DFT results

Calculations on AsCrF₆ (space group No. 148) with HSE06 yield an atomic volume of 14.2 A^3/atom.

Calculations on ordered Mg₀.₂₅Cd₀.₂₅Zn₀.₅O (space group No. 156) with r²SCAN+D3(BJ) yield a formation enthalpy of -1.81 eV atom⁻¹.

With PET-OMat-S (machine-learned potential), we obtain for Au₃Ni (space group No. 139) a relative energy vs. the P4/mmm polymorph of 31.17 meV per atom.

With PBEsol, we obtain for AgRuW₂ (space group No. 65) a formation enthalpy of 0.40 eV atom⁻¹.

With HSE06+D3(BJ), we obtain for Bi₂BaO₄ (space group No. 12) (+1.2% biaxial strain in the (100) plane) (remark: without LO-TO splitting) a highest Γ-point phonon frequency of 689 1/cm.

Measurements on Ga2Se2Te (I41md) find a volume of 28.26 Å³/atom (diffraction). With rVV10, we obtain for Ga₂Se₂Te (space group No. 166) an atomic volume of 24.8 A^3/atom.

With r2SCAN, we obtain for ordered In₀.₂Ga₀.₄Al₀.₄P (space group No. 44) a harmonic average of the effective mass of holes over crystal directions of 0.316 mₑ.

Calculations on NbZrCN (space group R3m) with r²SCAN+SOC yield an atomic volume of 11.7 A^3/atom.

Calculations on WNb₇ (space group No. 139) with PBEsol yield a calculated VBM–CBM gap of 0.00 eV.

With LDA, we obtain for PtPdBa₂Te₂ (space group No. 7) a calculated VBM–CBM gap of 0.00 eV.

Calculations on ordered Sn₀.₅Si₂Ge₁.₅C (space group No. 44) with HSE06 yield a formation enthalpy of 0.32 eV atom⁻¹.

With WC, we obtain for Al₃TlP₄ (space group No. 156) a calculated smallest direct gap of 1.029 eV.

With PBEsol+DMFT, we obtain for TiAs (space group P-6m2) a highest long-lived on-site d-electron moment in the paramagnetic (PM) phase of 0.345 Bohr magnetons, a max. instantaneous d moment of 1.630 Bohr magnetons and a quasiparticle mass enhancement of 1.291.

Calculations on anti-CdI2-type Ti2O (space group P-3m1) with PBEsol+U yield an atomic volume of 12.4 A^3/atom.

With PBEsol, we obtain for ordered Mg₀.₂₅Cd₀.₂₅Zn₀.₅S (space group No. 111) (-1% biaxial strain in the (001) plane) (remark: without LO-TO splitting) a highest Γ-point phonon frequency of 362 1/cm.

Calculations on Al₂InNAs₂ (space group No. 44) with LDA yield an atomic volume of 19.1 A^3/atom.

With PBEsol, we obtain for Hg₆Se₄TeS (space group No. 8) a mean bond length at the Te site for 4-fold coordination of 2.778 Å and a mean bond length at the S site for 4-fold coordination of 2.571 Å.

Calculations on Ca2CuAl3 (space group R-3m) with rev-vdW-DF2 yield a calculated VBM–CBM gap of 0.00 eV.

With PBEsol, we obtain for ilmenite-type PbCaO₃ an incompressibility of 113 GPa.

With r²SCAN+D3(BJ)-ATM, we obtain for V₅Ge (space group No. 65) a formation enthalpy of -0.23 eV atom⁻¹.

Calculations on YScIn2N4 (space group P4mm) (-3% uniaxial strain along [001]) with TASK yield a calculated VBM–CBM gap of 1.29 eV.

Calculations on Si2Se2SO (space group C2) with AFQMC yield a cohesive energy Ec of 4.525 eV atom⁻¹.

With PBEsol, we obtain for orthorhombic BaSi₂ (space group No. 62) (-3% uniaxial strain along [010], other dimensions held) a frequency of the lowest Γ-point optical mode (negative values denote imaginary frequencies) of 54.68 1/cm.

With r2SCAN, we obtain for Al₆P₅As (space group No. 115) (+0.8% uniaxial strain along [001]) an atomic volume of 20.9 A^3/atom.

Experiment gives Ga2O3 (corundum, R-3c) a highest zone-centre phonon of 686.7 cm⁻¹ (film, Raman scattering). Calculations on alpha-Ga₂O₃ (-3.6% biaxial strain in the (10-10) plane, other dimensions held) with r2SCAN (remark: without LO-TO splitting) yield a highest Γ-point phonon frequency of 786 1/cm.

Calculations on Al₅Cu (space group No. 12) with PBEsol yield a Debye characteristic temperature from elastic data of 443.5 K.

Experimentally, unstrained Al2ZnO4 (Fd-3m) has a volume of 9.46 Å³/atom (diffraction). Calculations on gahnite (Al₂ZnO₄) (-3% biaxial strain in the (110) plane) with PBEsol yield an atomic volume of 9.1 A^3/atom.

With PBEsol, we obtain for NbHfZrN₃ (space group No. 156) an atomic volume of 11.2 A^3/atom.

With HSE06, we obtain for AlCsO₂ (space group No. 141) a calculated VBM–CBM gap of 6.13 eV.

Calculations on GaInTe₃ (space group No. 36) with PET-OMAD-S+D3(BJ) (machine-learned potential) yield an atomic volume of 29.4 A^3/atom.

With r2SCAN, we obtain for Fr4Au4SeS3 (space group Imm2) a calculated VBM–CBM gap of 2.02 eV.

With PET-MAD-S 1.6 (machine-learned potential), we obtain for ordered Mg₀.₅Zn₀.₅S₀.₇₅Se₀.₂₅ (space group No. 6) (+0.8% uniaxial strain along [010]) an E(ε) − E(0) of 0.309 meV per atom and a stress along the uniaxial loading direction (positive for tension) of 0.561 GPa.